Task: estimate the PBEsol result for Mg<sub>6</sub>PAs<sub>3</sub> (R-3m).
Answer: lattice parameter along the a axis 8.591 Å, cell length c 10.73 Å, ρ 2.916 g/cm³ and mean nearest-neighbour distance 2.615 Å

Task: estimate the PBEsol result for KAlO<sub>2</sub> (potassium metaaluminate) (Fd-3m).
Answer: lattice parameter along the a axis 8.042 Å, ρ 2.505 g/cm³ and mean nearest-neighbour distance 2.139 Å
Experimentally, it has a = 7.69 Å (cubic, high-cristobalite related).

Q: What does PBEsol give for Al<sub>2</sub>TlCAs (P4mm)?
A: The lattice parameter along the a axis is 3.844 Å, the cell length c is 6.823 Å, the ρ is 5.686 g/cm³, the mean nearest-neighbour distance is 2.262 Å, the smallest first-neighbour distance of arsenic is 2.505 Å and the longest As–neighbour distance in the first coordination sphere is 2.505 Å.

Task: estimate the PBEsol result for WS<sub>2</sub> (tungsten(IV) sulfide) (P2<sub>1</sub>/c).
Answer: lattice parameter along the a axis 6.098 Å, unit cell dimension b 5.967 Å, cell length c 6.183 Å, ρ 8.184 g/cm³, mean nearest-neighbour distance 2.352 Å and lattice parameter β (conventional cell) 116.6 degrees
When WS2 (hexagonal, P63/mmc) is measured, the density is 7.5 g/cm³ (298 K).

Q: What does PBE+D3(BJ) give for Sn<sub>2</sub>TiS<sub>3</sub>Se<sub>3</sub> (P3m1) (ε_[1-100] = -0.8%, uniaxial)?
A: The lattice parameter along the a axis is 3.641 Å, the cell length c is 17.61 Å, the ρ is 5.057 g/cm³ and the average Poisson strain is 0.213 %.

Task: estimate the PBEsol result for CrTa<sub>2</sub>N<sub>3</sub> (P-62m) (at p = 12 GPa).
Answer: lattice parameter along the a axis 4.996 Å, cell length c 2.847 Å, ρ 12.30 g/cm³, mean nearest-neighbour distance 1.957 Å, smallest first-neighbour distance of chromium 1.875 Å and longest Cr–neighbour distance in the first coordination sphere 1.875 Å

Q: What does PBEsol give for tetragonal lead(II) titanate (P4mm) (+2% (110) biaxial strain)?
A: The lattice parameter along the a axis is 3.881 Å, the ρ is 7.693 g/cm³, the mean nearest-neighbour distance is 1.991 Å, the smallest first-neighbour distance of titanium is 1.751 Å, the longest Ti–neighbour distance in the first coordination sphere is 1.983 Å and the strain along the (110) plane normal is -0.989 %.
In experiments on unstrained PbTiO3 (perovskite, P4mm), the density is 8.014 g/cm³ (from unit-cell volume). In experiments on unstrained PbTiO3 (tetragonal perovskite, P4mm), a = 3.902, c = 4.156 Å (single crystal, 298 K, neutron diffraction).

Q: What does r²SCAN give for Ni<sub>4</sub>B<sub>3</sub> (Pnma) (-1% (001) biaxial strain)?
A: The lattice parameter along the a axis is 11.72 Å, the unit cell dimension b is 2.950 Å, the cell length c is 6.579 Å, the ρ is 7.800 g/cm³, the mean nearest-neighbour distance is 1.978 Å and the smallest first-neighbour distance of nickel is 1.991 Å.
As measured, Ni4B3 (Pnma) has a = 11.954, b = 2.982, c = 6.568 Å (diffraction, on the paper's own axes). As measured, unstrained Ni4B3 (o-Ni4B3, orthorhombic, Pnma) has a density of 7.55 g/cm³.

Task: estimate the PBE result for VTi<sub>4</sub>CN<sub>4</sub> (R3m) (ε_[0001] = +0.5%, uniaxial).
Answer: lattice parameter along the a axis 2.992 Å, cell length c 36.85 Å, ρ 5.412 g/cm³, mean nearest-neighbour distance 2.107 Å, smallest first-neighbour distance of carbon 2.072 Å and longest C–neighbour distance in the first coordination sphere 2.121 Å

Q: What does PBE+D3(BJ) give for Mo<sub>2</sub>SSe<sub>2</sub>Te (P3m1) (+0.5% (0001) biaxial strain)?
A: The lattice parameter along the a axis is 3.315 Å, the cell length c is 12.76 Å, the ρ is 6.967 g/cm³, the mean nearest-neighbour distance is 2.525 Å, the smallest first-neighbour distance of tellurium is 2.710 Å and the longest Te–neighbour distance in the first coordination sphere is 2.710 Å.

Q: What does PBE give for GaInO3 (R3c) (-1.5% biaxial strain in the (0001) plane)?
A: The lattice parameter along the a axis is 5.250 Å, the cell length c is 14.22 Å, the ρ is 6.825 g/cm³, the mean nearest-neighbour distance is 1.988 Å, the smallest first-neighbour distance of gallium is 1.953 Å and the longest Ga–neighbour distance in the first coordination sphere is 2.131 Å.

Q: What does PBEsol give for SnCu (P6/mmm) (-1.2% (0001) biaxial strain)?
A: The lattice parameter along the a axis is 5.284 Å, the cell length c is 4.631 Å, the ρ is 8.108 g/cm³, the mean nearest-neighbour distance is 2.686 Å, the smallest first-neighbour distance of tin is 2.642 Å and the longest Sn–neighbour distance in the first coordination sphere is 3.051 Å.